DFT results

When ordered In2S0.5Se0.5 [C2/m] (+2% biaxial strain parallel to (001)) is calculated with DFT (LDA), the density of states within about 0.2 eV of the Fermi level is 0.289 states/eV per atom. We ran DFT-PBEsol on TiMoGe [Pmmn] and found that its density of states within about 0.2 eV of the Fermi level is 0.624 states/eV per atom, its shear modulus (Hill average) is 78.70 GPa, its Young's modulus (Hill average) is 206.3 GPa, its Drude plasma energy (mean over directions) is 3.075 eV, its resistivity times mean free path, ρλ (mean over directions) is 16.76 10⁻¹⁶ Ω m² and its Poisson's ratio (Hill average) is 0.311. When CaF2-type cobalt disilicide (-1% biaxial strain parallel to (111)) is calculated with DFT-PBEsol, the density of states within about 0.2 eV of the Fermi level is 0.340 states/eV per atom, the mean Fermi velocity is 7.466 10⁵ m/s, the Drude plasma energy (mean over directions) is 6.515 eV, the Drude plasma energy (in the basal plane) is 6.547 eV, the Drude plasma energy (along c) is 6.451 eV and the resistivity times mean free path, ρλ (mean over directions) is 9.164 10⁻¹⁶ Ω m². In experiments on unstrained CoSi2 (Fm-3m), the plasma energy is 5.8 eV (optical). We ran rVV10 on SiC2O4 [C2/c] (remark: without LO-TO splitting) and found that its top optical phonon is 1642 cm-1. We ran LDA+U on Cu2ZnSiSe2Te2 [Fmm2] (uniaxially strained by -1% along [001]) and found that its calculated smallest direct gap is 0.276 eV. When ZnCoB [P4/nmm] is calculated with DFT-PBEsol, the elastic constant C33 is 324.7 GPa, the elastic constant C44 is 80.91 GPa, the Drude plasma energy (mean over directions) is 4.015 eV, the Drude plasma energy (in the basal plane) is 4.332 eV, the Drude plasma energy (along c) is 3.290 eV and the resistivity times mean free path, ρλ (mean over directions) is 17.84 10⁻¹⁶ Ω m². When TaTiN [P4/nmm] is calculated with DFT (r2SCAN), the volume is 12.6 Å³/atom. We ran evGW@r²SCAN on ordered In0.6Ga0.4P0.4Sb0.6 [C2] (-1.6% biaxial strain parallel to (010)) and found that its calculated smallest direct gap is 0.949 eV. When Ga2B4As3Sb3 [P3m1] (-1% biaxial strain parallel to (0001)) is calculated with PET-OMat-S (machine-learned potential), the volume is 19.0 Å³/atom. When Sr2CdSb2 [Cmc21] (uniaxially strained by +1% along [001]) is calculated with PET-MAD-S 1.6 (machine-learned potential), the volume is 33.9 Å³/atom. We ran DFT (r2SCAN) on Sr4Bi2O [I4mm] and found that its lowest optical phonon at the zone centre (negative if imaginary) is 54.36 cm⁻¹, its mean lattice thermal conductivity at 300 K is 1.538 W/(m K), its lattice thermal conductivity across the c axis at 300 K is 1.884 W/(m K), its lattice thermal conductivity along the c axis at 300 K is 0.848 W/(m K) and its mean lattice thermal conductivity at 300 K with a single isotope of each element is 1.541 W/(m K). We ran hybrid DFT (HSE06) on Ba3Zr2SnO9 [P-3m1] and found that its calculated band gap is 5.49 eV. We ran SG4 on Y3Pd2Zn [P4/mmm] and found that its density of states within about 0.2 eV of the Fermi level is 0.654 states/eV per atom. When L10 TaIr is calculated with PET-OMat-S (machine-learned potential), the volume is 16.1 Å³/atom. Experimentally, TaIr (Pmma) has a volume of 15.47 Å³/atom (diffraction). We ran r²SCAN+D3(BJ) on Na2SiN2 [C2/m] and found that its calculated smallest direct gap is 0.639 eV. When SnGe2O6 [Ima2] is calculated with DFT (r2SCAN), the volume is 14.5 Å³/atom. We ran PET-OMat-S (machine-learned potential) on ordered CuIn0.5Ga0.5Se2 [I-42m] and found that its energy of formation is -0.45 eV/atom. When ordered NaSbS0.5TeSe0.5 [P1] is calculated with DFT-PBEsol, the energy of formation is -0.51 eV/atom. When RbLiMgS2 [I-4m2] is calculated with DFT-PBEsol (remark: without LO-TO splitting), the top optical phonon is 408 cm-1. We ran DFT (r2SCAN) on ordered Mg0.5Zn0.5Hf [P4mm] and found that its resistivity from phonons at 300 K (in the basal plane) is 33.57 μΩ cm, its resistivity from phonons at 300 K (along c) is 38.42 μΩ cm, its electron-phonon coupling constant λ is 0.493 and its electrons' mean free path at 300 K is 4.799 nm. We ran DFT-PBEsol on SrCa2PbTe3Se [Pm] and found that its energy of formation is -1.40 eV/atom. We ran PET-OMat-S (machine-learned potential) on Pd3NiSi2 [P-4m2] and found that its energy of formation is -0.55 eV/atom. We ran DFT-PBEsol on ordered ZnS0.4Se0.4Te0.2 [R3m] and found that its lowest optical phonon at the zone centre (negative if imaginary) is 34.14 cm⁻¹. We ran hybrid DFT (HSE06) on Cu2HgSnTeSe3 [Cm] and found that its calculated band gap is 0.25 eV. When ordered Cd0.5Zn0.5Se [P-4m2] (-1% biaxial strain parallel to (001)) is calculated with SevenNet-l3i5 (machine-learned potential), the volume is 26.5 Å³/atom. When LaPt5Al2 [I4/mmm] is calculated with DFT (r2SCAN), the volume is 16.6 Å³/atom. We ran GFN1-xTB (tight binding) on ordered Sn0.25Ge0.75 [R3m] (+0.5% biaxial strain parallel to (0001)) and found that its energy relative to the unstrained cell is 0.476 meV/atom and its mean in-plane stress, positive in tension is 0.576 GPa. We ran DFT (r2SCAN) on In5GaP5Sb [Pmm2] and found that its mean electron mass is 0.06 m_e. When TiRhSn [P63/mmc] is calculated with r²SCAN+D3(BJ), the energy of formation is -0.67 eV/atom. We ran PET-MAD-S 1.6 (machine-learned potential) on ordered Mg0.75Zn0.25O [I-42m] and found that its mean lattice thermal conductivity at 300 K is 31.66 W/(m K), its lattice thermal conductivity across the c axis at 300 K is 32.56 W/(m K), its lattice thermal conductivity along the c axis at 300 K is 29.86 W/(m K) and its mean lattice thermal conductivity at 300 K with a single isotope of each element is 33.93 W/(m K). We ran hybrid DFT (HSE06) on RhSn2 [Fm-3m] (+1% biaxial strain parallel to (001)) and found that its density of states within about 0.2 eV of the Fermi level is 0.315 states/eV per atom, its mean Fermi velocity is 9.818 10⁵ m/s, its energy relative to the unstrained cell is 2.438 meV/atom and its mean in-plane stress, positive in tension is 1.681 GPa. When CaPbCl2I2 [P-1] is calculated with r²SCAN+rVV10, the transverse speed of sound in a polycrystal is 1.064 km/s and the elastic Debye temperature is 108.1 K.